Computed values

DFT-PBE predicts that Ga4N3As [Pmm2] has a density of states within about 0.2 eV of the Fermi energy of 0.086 states/eV per atom.
DFT-PBEsol predicts that NiPt3GeSi3 [Pm] has a density of states within about 0.2 eV of the Fermi energy of 0.306 states/eV per atom.
SevenNet-l3i5+D3(BJ) (machine-learned potential) predicts that ordered W0.5Mo0.5SSe [P-6m2] (pressurized to 6 GPa) has a lowest ω_opt(Γ) (< 0 if imaginary) of 27.28 cm-1.
DFT-PBEsol gives Li4CoCuIn2 [R3m] (+0.75% equibiaxial strain in (11-20)) a density of states within about 0.2 eV of the Fermi energy of 0.530 states/eV per atom, a degree of spin polarisation around E_F of -15.97 %, a max. atomic spin moment m_s of 0.305 Bohr magnetons, an energy difference ΔE with respect to the unstrained lattice of 0.616 meV per atom and an avg. in-plane stress (+ = tension) of 0.903 GPa.
MACE-MPA-0 (machine-learned potential) predicts that diamond (C) (-3% equibiaxial strain in (001)) has an energy difference ΔE with respect to the unstrained lattice of 29.18 meV per atom and an avg. in-plane stress (+ = tension) of -28.88 GPa.
DFT-r2SCAN predicts that MnP-type NiSi [Pnma] (+3% biaxial strain in the (001) plane) (remark: doubtful) has an energy difference ΔE with respect to the unstrained lattice of 21.19 meV per atom.
DFT-PBEsol predicts that 2H-CuInO2 [P63/mmc] (remark: doubtful) has a static dielectric constant ε_0 of 8.7.
DFT-PBEsol predicts that a 2D sheet of ordered W0.5Mo0.5S1.5Se0.5 (remark: doubtful) has an ionisation energy of 5.47 eV.
PBE+D3(BJ) gives VPtS4 [P2/m] a shortest bond length from Pt to its first coordination sphere of 2.381 Å and a d_max from Pt to its first coordination shell of 2.409 Å.
PET-OMat-S (machine-learned potential) predicts that Cs2YAsSe [P-6m2] (uniaxial strain ε = +0.8% along [11-20]) (remark: doubtful: it relaxed to a cell whose proportions differ from the given one's by over 8%) has an energy difference ΔE with respect to the unstrained lattice of 0.066 meV per atom and a uniaxial stress (tension positive) of 0.013 GPa.
PBE+U predicts that Rb2Co3CrF12 [C2/m] has a cell volume per atom of 15.7 Å^3/atom.
AM05 gives Hf2Zr2C3N [R3m] (uniaxial strain ε = +2% along [0001]) a density of states within about 0.2 eV of the Fermi energy of 0.170 states/eV per atom.
PET-MAD-S 1.6 (machine-learned potential) predicts that HfZr2TiSi8 [Cm] has an E_form of -0.59 eV/atom.
PBE+D3(BJ) gives Co5BiO12 [C2/m] a max. atomic spin moment m_s of 0.643 Bohr magnetons.
DFT-r2SCAN gives spinel-type HgAl2Se4 a cell volume per atom of 23.1 Å^3/atom. In experiments on HgAl2Se4 (I-4), the volume is 24.99 Å³/atom (diffraction).
DFT-PBEsol predicts that ordered In0.75Ga0.25P [Pmmm] (pressurized to 4.5 GPa) has a lattice parameter along the a axis of 3.726 Å, a cell parameter along the b axis of 3.751 Å, a unit-cell parameter c of 10.65 Å, a ρ_calc of 6.005 g/cc, a mean nearest-neighbour (NN) spacing of 2.664 Å and a shortest bond length from P to its first coordination sphere of 2.571 Å.
DFT-PBEsol gives RhCuAl4 [P4/mmm] an E_form of -0.34 eV/atom.
DFT-PBE gives HfTaMoC3 [C2/c] a cell volume per atom of 11.3 Å^3/atom.
DFT-PBEsol predicts that a 2D sheet of HfS3 (biaxial strain ε_∥ = +0.8%) has a conduction band minimum below the vacuum level of 4.89 eV.
DFT-PBEsol gives Mo2N [I41/amd] a cell volume per atom of 11.8 Å^3/atom. In experiments on it, the volume is 11.76 Å³/atom (diffraction).
PET-OMat-S (machine-learned potential) predicts that Re2AlB2 [Cmmm] has a bulk elastic modulus of 287 GPa.
MACE-MPA-0 (machine-learned potential) gives Sr2RuPbO6 [P4/mmm] a second-order elastic constant C44 of 51.46 GPa.
DFT-PBE predicts that GeHf2O6 [C2] has an average Hf-site bond length (4 nearest neighbors) of 1.947 Å.
DFT-PBEsol gives MgZnGe2O4 [Cm] an E_form of -1.52 eV/atom.